Rb3TiF7 (P4/mbm): calculated and measured properties

Lattice constant c
- calculated, GGA-PBE: 6.041 Å
- measured: 5.979 Å (K3SiF7 type)

Lattice constant a
- calculated, GGA-PBE: 8.3 Å
- measured: 8.202 Å (K3SiF7 type)

Volume
- calculated, GGA-PBE: 18.91 Å³/atom
- calculated, SevenNet-l3i5 (machine-learned potential): 18.88 Å³/atom
- calculated, GGA-PBEsol: 17.37 Å³/atom
- calculated, r²SCAN: 17.63 Å³/atom
- calculated, PET-MAD-S 1.6 (machine-learned potential): 17.54 Å³/atom
- calculated, PET-OMAD-S (machine-learned potential): 17.64 Å³/atom
- measured: 18.28 Å³/atom (diffraction)